DFT results

Measurements on unstrained ZrO2 (tetragonal, P42/nmc) find a band gap of 5.8 eV. When tetragonal zirconium dioxide (ε_biax = -2% in the (100) plane) is calculated with DD-r2SCANH, the calculated band gap is 6.08 eV.
When cubic manganese hexafluorozirconate (ε_biax = +1% in the (001) plane, all other strains zero) is calculated with PBE0, the calculated band gap is 6.63 eV.
When trigonal MgHgMo2N4 (space group P-3m1, no. 164) is calculated with EV93, the calculated band gap is 0.00 eV.
We ran TASK on hexagonal Mg3BN3 (magnesium boron nitride) (space group P6_3/m, no. 176) (at p = 12 GPa) and found that its calculated band gap is 3.81 eV.
When trigonal SrCuO6I (space group P312, no. 149) (ε_[1-100] = +1.5%, uniaxial) is calculated with optB88-vdW+U, the calculated band gap is 0.89 eV.
When trigonal CsLiGeF6 (space group P312, no. 149) is calculated with DFT-LDA, the calculated band gap is 6.08 eV.
When Nb2AlC (P63/mmc) is measured, the band gap is 0 eV (MAX phase, a metal, no gap). We ran AM05 on Nb2AlC MAX phase (space group P6_3/mmc, no. 194) and found that its calculated band gap is 0.00 eV.
We ran vdW-DF-C09 on rhombohedral YSbO3 (space group R3m, no. 160) and found that its calculated band gap is 2.98 eV.
When tetragonal ordered AlAs0.8Sb0.2 (space group I-4, no. 82) (ε_[001] = -1.6%, uniaxial) is calculated with HSE, the calculated band gap is 1.87 eV.
When Ti2Se3 (space group R-3c) (+0.5% biaxial strain in the (0001) plane) is calculated with GGA-PBEsol, the calculated band gap is 0.00 eV.
When tetragonal ordered Mg0.5Zn0.5S (space group P-4m2, no. 115) is calculated with HSE, the calculated band gap is 3.84 eV.
When orthorhombic In3Al2P3As2 (space group Imm2, no. 44) (ε_biax = +2% in the (001) plane, all other strains zero) is calculated with SCAN, the calculated band gap is 0.99 eV.
We ran TASK on monoclinic RbAuO2 (space group C2/m, no. 12) (fixed KAuO2 cell) and found that its calculated band gap is 1.93 eV.
We ran HSE12 on KNaTeBr4Cl2 (space group C2) and found that its calculated band gap is 3.69 eV.
We ran WC on Cs2AgAlCl6 (space group Fm-3m) (on the lattice of Cs2KAlCl6) and found that its calculated band gap is 2.12 eV.
When tetragonal Na2LiTaS4 (space group P-42m, no. 111) (ε_[100] = +1%, uniaxial) is calculated with HSE, the calculated band gap is 4.19 eV.
When Cs5NaH4F2 (space group Cmmm) is calculated with HSE, the calculated band gap is 3.61 eV.
Measurements on unstrained PbSe0.5Te0.5 (alloy, Fm-3m) find a band gap of 0.3 eV (300 K, optical gap). When orthorhombic ordered PbSe0.5Te0.5 (space group Pmm2, no. 25) (ε_[010] = +0.8%, uniaxial) is calculated with MN15-L, the calculated band gap is 0.63 eV.
When orthorhombic Cu5Ga (space group Cmmm, no. 65) (ε_biax = +2% in the (001) plane) is calculated with r2SCAN+D3(BJ)-ATM, the calculated band gap is 0.00 eV.
When NaNO2 (Imm2) is measured, the optical gap is 3.22 eV (77 K, optical absorption onset). When monoclinic NaNO2 (sodium nitrite) (space group C2, no. 5) is calculated with HSE (remark: doubtful: it relaxed to a cell whose proportions differ from the given one's by over 8%), the calculated band gap is 4.17 eV.
When Ta2CoP (space group Amm2) is calculated with HISS, the calculated band gap is 0.00 eV.
We ran GGA-PBEsol on MoAgNi2 (space group I-4m2) (on the lattice of MoRuNi2) and found that its calculated band gap is 0.00 eV.
We ran HSE on Cu2FeGeSe4 (space group I-42m) and found that its calculated band gap is 1.07 eV.
We ran LAK on tetragonal Cs2Na2Mg4SbAs3 (space group I4mm, no. 107) and found that its calculated band gap is 1.37 eV.